First-principles data

| Formula | Space group | Case | expt. | Theory | Remark | Formation energy [eV per atom] |
|---|---|---|---|---|---|---|
| GaB2P3 | P3m1 | - | - | DFT-PBE | - | -0.18 |
| orthorhombic W$_3$VSi$_5$ | Imm2, orthorhombic | - | - | DFT-PBEsol | doubtful: it includes the strain energy of another functional's geometry | -0.27 |
| CuSe | P63mc | - | CuSe (P63/mmc): formation enthalpy = -39.5 kJ/mol (powder, 298.15 K, calorimetry) | vdW-DF-cx | - | 0.05 |
| WCr2B3 | C2/m | - | - | DFT (r2SCAN) | doubtful: it includes the strain energy of another functional's geometry | -0.36 |
| trigonal ordered SnS$_{1.4}$Se$_{0.6}$ | P3m1, trigonal | ordered P3m1 structure with 30% unlike-atom pairs | - | PET-MAD-S 1.6+D3(BJ) (machine-learned potential) | - | -0.54 |
| C14 Laves phase TiFe$_2$ | P6$_3$/mmc, hexagonal | - | formation enthalpy = -87.446 kJ/mol, or -0.30211 eV/atom (298 K) | rVV10 | doubtful: it includes the strain energy of another functional's geometry | -0.26 |
| orthorhombic CdZnSnO$_4$ | Pmma, orthorhombic | - | - | DFT (r2SCAN) | - | -1.61 |
| orthorhombic ordered Cd$_{0.5}$Zn$_{0.5}$Si$_2$O$_5$ | Amm2, orthorhombic | - | - | MACE-MPA-0 (machine-learned potential) | - | -2.31 |
| hexagonal SbBN$_2$ | P$\bar{6}$m2, hexagonal | - | - | rev-vdW-DF2 | - | 1.46 |
| tetragonal MnPtNi$_6$ | P4/mmm, tetragonal | - | - | optB88-vdW | - | -0.06 |
| tetragonal ScAu$_2$ | I4/mmm, tetragonal | - | formation enthalpy = -250.2 kJ/mol (high-temperature direct synthesis calorimetry) | revPBE | - | -0.79 |
| orthorhombic SrIrCd$_4$ | Pmma, orthorhombic | - | - | PET-MAD-S 1.6 (machine-learned potential) | - | -0.20 |